Simulation summary

* calcium molybdate in P2/c: DD-RSH-CAM theoretical band gap 5.7 eV [experiment: CaMoO4 (tetragonal scheelite, I41/a): band gap = 3.79 eV (powder, UV-vis diffuse reflectance)]
* SrCo2Ga2 in I4/mmm, (100) surface, 6.2 Å film: PBEsol+DMFT theoretical band gap 0.0 eV
* Ga1 Hf1 Sc2, thin film exposing the (110) face, approximately 9 Å thick, indexed in the ordered unit cell, with Al on the outermost Ga sites: DFT-PBEsol theoretical band gap 0.0 eV
* (100)-oriented Fe1 Ge2 Mn1 Y1 surface in I-4m2, slab thickness = 7.8 Å: hybrid DFT (HSE06) theoretical band gap 0.0 eV
* Cr5 Fe3 in Cmmm: TASK theoretical band gap 0.0 eV
* YGaGe in P3m1: HISS theoretical band gap 0.0 eV
* (001)-oriented Co1 Pd2 surface in I4/mmm, slab thickness = 22.2 Å: hybrid DFT (HSE06) theoretical band gap 0.0 eV
* Al2 As1 Ga4 P5 in P1: B1WC theoretical band gap 2.3 eV
* (010)-oriented Al2 B2 Ga1 N5 surface in Imm2, slab thickness = 21.4 Å: hybrid DFT (HSE06) theoretical band gap 3.1 eV
* Ag1 S4 Sn2 Y1 in P2/m: TPSS theoretical band gap 0.5 eV
* (110)-oriented Ag4 Al1 surface in I4/m, slab thickness = 9.0 Å: hybrid DFT (HSE06) theoretical band gap 0.0 eV
* (100)-oriented Co1 Ir3 surface in I4/mmm, slab thickness = 5.6 Å: DFT (r2SCAN) theoretical band gap 0.0 eV